Calculated properties

PBEsol gives Heusler Rh2CuSn (Fm-3m) a volume of 14.4 Å³/atom. When it is measured, the volume is 14.51 Å³/atom (diffraction).
LDA predicts that K2AlGaS4 (C2) (remark: doubtful: it includes the strain energy of another functional's geometry) has an energy of mixing from KAlS2 and KGaS2 in the C2/c structure of 2.004 meV/atom.
r2SCAN predicts that Ag2HgGeTeSSe2 (P1) has a formation energy of -0.22 eV/atom.
r2SCAN predicts that CaAl2O4 (monocalcium aluminate) (P21/m) (-1.2% uniaxial strain along [100]) has a volume of 10.2 Å³/atom. Measurements on unstrained CaAl2O4 (P21/c) find a volume of 12.76 Å³/atom (diffraction).
OFR2 predicts that LiPd2In (Fm-3m) has a density of states within about 0.2 eV of the Fermi level of 0.421 states/eV per atom and a mean Fermi velocity of 7.396 10⁵ m/s.
WC predicts that Au3AlGa2Se6 (C2/m) (remark: doubtful: it includes the strain energy of another functional's geometry) has a formation energy of -0.32 eV/atom.
RPA@r2SCAN gives Cr5Ta (P6/mmm) (remark: doubtful: it includes the strain energy of another functional's geometry) a formation energy of 0.28 eV/atom.
r2SCAN predicts that Cu2ZnI2Cl2 (Cmm2) has a mean distance from Cl to its 3 nearest neighbours of 2.354 Å.
r2SCAN+D3(BJ) gives MgAl2Se4 (I-42m) (+3% biaxial strain in the (001) plane, other dimensions held) a static dielectric constant of 7.6.
HSE06 gives LiPdH (P4/mmm) a formation energy of -0.50 eV/atom.
HSE06 predicts that CaZn3Se4 (R3m) has a volume of 25.8 Å³/atom.
HSE06 gives Mg6La4CdAg (Fmm2) a calculated band gap of 0.00 eV.
HSE06+D3(BJ) gives Y2InSbTe6 (Cm) (on the lattice of Bi2InSbTe6) a calculated smallest direct gap of 1.222 eV.
PET-MAD-S 1.6 (machine-learned potential) predicts that ordered Ge0.5Si4.5C (Pmm2) (+2.4% uniaxial strain along [100]) has an energy relative to the unstrained cell of 4.204 meV/atom and a uniaxial stress, positive in tension of 3.649 GPa.
r2SCAN+rVV10 predicts that HfV2S4Se2 (P-3m1) (on the lattice of TiV2S4Se2) has a magnetic moment of 0.23 μB/atom.
r2SCAN predicts that NbZrTa2Si2 (I4mm) has a volume of 17.4 Å³/atom.